Simulation summary

crystal, space group, case, functional, result, measured
MgCd2Be2Te5, I-4m2, -, HISS, calculated minimum direct band gap 2.779 eV; directionally averaged hole effective mass (harmonic mean) 0.344 m_e, -
K2CaH3F, Immm, "+1% biaxial strain in the (001) plane, other dimensions held", DFT-HSE06, calculated minimum direct band gap 4.507 eV; strain energy 0.857 meV/atom; half-trace of the in-plane stress tensor (compression negative) 0.683 GPa, -
ordered In0.5Al0.5Sb, P-4m2, -, DFT-PBEsol, calculated minimum direct band gap 0.491 eV, -
NaSbTi2O6, C2/m, -, DFT-HSE06, calculated minimum direct band gap 3.149 eV, -
ordered NaInSe1.5Te0.5, C2, -, DFT-HSE06, calculated minimum direct band gap 2.273 eV, -
HfSnS4, P3m1, -, GLLB-SC, calculated minimum direct band gap 2.897 eV, -
RbAlPH, P63mc, +1.5% biaxial strain in the (0001) plane, B3LYP+SOC, calculated minimum direct band gap 3.677 eV; strain energy 3.314 meV/atom; half-trace of the in-plane stress tensor (compression negative) 1.538 GPa, -
N, C2221, at 1 GPa, optB88-vdW, calculated minimum direct band gap 7.046 eV, "N2 (Pa-3): optical gap = 8.5 eV (film, 6 K, VUV absorption)"